Computed values

tetragonal ZnGa₈ (No. 139) was studied in DFT-r2SCAN, where its mean Zn Bader volume equals 15.4 Å^3 and its mean Ga Bader volume equals 17.7 Å^3.
When ZnS (phase not stated) is measured, the band gap is 3.54 eV (bulk). Within GW (G0W0 from r2SCAN), 15R-zinc sulphide (No. 160) is found to have a theoretical band gap of 3.8 eV.
monoclinic C₉H₆F₃NOS (No. 4) was studied in r2SCAN+rVV10, where its absolute value of eQV_zz/h at the nitrogen nucleus equals 3.43 MHz, its N NQR frequency ν_NQR (highest line) equals 2.64 MHz, its EFG Vzz (S) equals 16.5 ×10²¹ V/m², its quadrupole asymmetry parameter for sulfur equals 0.67, its absolute value of eQV_zz/h at the sulfur nucleus equals 27.6 MHz and its S NQR frequency ν_NQR (highest line) equals 14.8 MHz.
monoclinic MgHfPd₃ (No. 8) was studied in DFT-r2SCAN, where its shortest Mg–Pd distance equals 2.64 Å and its shortest Hf–Pd distance equals 2.69 Å.
In the lab, AgBiSe2 (alloy, Fm-3m) shows a longitudinal speed of sound of 2.889 km/s (ultrasonic measurement), a transverse speed of sound of 1.459 km/s (ultrasonic measurement) and a mean speed of sound of 1.636 km/s (Debye average of measured ultrasonic speeds). rhombohedral silver bismuth selenide (No. 166) was studied in DFT-r2SCAN, where its ratio of bulk to shear moduli (K/G) equals 3.06, its vl equals 3.33 km s⁻¹, its transverse elastic wave velocity vt equals 1.59 km s⁻¹, its average acoustic velocity equals 1.79 km s⁻¹, its θD equals 182 K and its κ_min equals 0.43 W/(m K).
CuAuO2 (C2/m) was studied in DFT-r2SCAN, where its optical dielectric constant (real part, 633 nm) equals -0.32 and its ε″(633 nm) equals 8.6.
Within DFT-r2SCAN, LaRhIn2 (Cmcm) is found to have a shortest La–Rh distance of 2.66 Å and a shortest Rh–In distance of 2.83 Å.
Within r2SCAN with spin–orbit coupling, Fe4NiRh5 (P4/mmm) is found to have a Ni orbital moment for magnetization along the c axis of 0.101 μ_B and an orbital moment of Ni for a-axis magnetisation of 0.066 μ_B.
tetragonal LiTlI₄ (No. 82) was studied in r2SCAN+rVV10, where its in-plane (ab) hole effective mass equals 1.6 m₀ and its hole effective mass along [001] equals 1.4 m₀.
Within DFT-r2SCAN, AgPdRhO4 (Imma) is found to have an elastic constant C11 of 221 GPa, an elastic constant C12 of 131 GPa, an elastic constant C13 of 147 GPa, an elastic constant C22 of 210 GPa, an elastic constant C23 of 152 GPa and an elastic constant C33 of 190 GPa.
tetragonal GdYV₂O₈ (No. 119) was studied in DFT-r2SCAN, where its volume equals 14 Å3/atom.
Within DFT-r2SCAN, LiPtIn2 (Fm-3m) is found to have a Pt 5d partial density of states at the Fermi level per eV per Pt atom of 0.15, an In 5s partial density of states at the Fermi level per eV per In atom of 0.058 and an In 5p partial density of states at the Fermi level per eV per In atom of 0.28.
Within DFT-r2SCAN, monoclinic CrRh₃Ir₆ (No. 11) is found to have an average Cr Bader charge of 1.07 e, an average Rh Bader charge of 0.10 e and an average Ir Bader charge of -0.23 e.
monoclinic lanthanum oxyorthosilicate (No. 15) was studied in DFT-r2SCAN, where its mean La Bader volume equals 19.0 Å^3, its mean Si Bader volume equals 2.9 Å^3 and its mean O Bader volume equals 16.5 Å^3.
Within DFT-r2SCAN, cubic ZrCoRhZn (No. 216) is found to have an elastic constant C11 of 205 GPa, an elastic constant C12 of 133 GPa and an elastic constant C44 of 80.8 GPa.
Within DFT-r2SCAN, NiPd2Cu (P4/mmm) is found to have a CIELAB lightness of 84, a redness (a*) of 1, a CIELAB b* of 5 and a colour coordinate C* (CIELAB) of 5.